With HSE06@PBE, we obtain for a sheet of MoSSe a computed VBM–CBM gap of 2.27 eV.

In experiments on unstrained AlP (F-43m), the band gap is 2.45 eV (300 K, indirect absorption edge). Calculations on B3 aluminum monophosphide (-0.8% (111) biaxial strain) with GW (G0W0@PBE) yield a computed VBM–CBM gap of 2.31 eV.

Calculations on InGaSTe (space group Pm) with DFT (r2SCAN) yield a computed VBM–CBM gap of 1.31 eV.

With HSE06@PBE, we obtain for Al3PAs2 (space group Cc) a computed VBM–CBM gap of 2.14 eV.

With DFT (r2SCAN), we obtain for Hf2Zr3VN6 (space group C2) a computed VBM–CBM gap of 0.00 eV.

With hybrid DFT (HSE06), we obtain for Li2TiF6 (space group P42/mnm) (-4.5% biaxial strain in the (001) plane) a computed VBM–CBM gap of 6.69 eV.

Calculations on In2GaP3 (space group P3m1) (+2.4% shear strain between [1-100] and [11-20]) with GW (G0W0@PBE) yield a computed VBM–CBM gap of 1.08 eV.

With HSE03, we obtain for CdGa2SnO6 (space group P-3m1) a computed VBM–CBM gap of 0.30 eV.